With r²SCAN+U, we obtain for CaTi2O4 [Cmcm, No. 63] a volume of 11.1 Å³ per atom. In experiments on it, the volume is 10.87 Å³/atom (diffraction).

Calculations on MnFeB [C2/m] with r²SCAN yield a volume of 9.4 Å³ per atom.

Calculations on Ba3Sr2In2Se6 [R-3m] with r²SCAN yield a volume of 32.9 Å³ per atom.

With r²SCAN, we obtain for SrCaO2 [R-3m, No. 166] a volume of 15.4 Å³ per atom.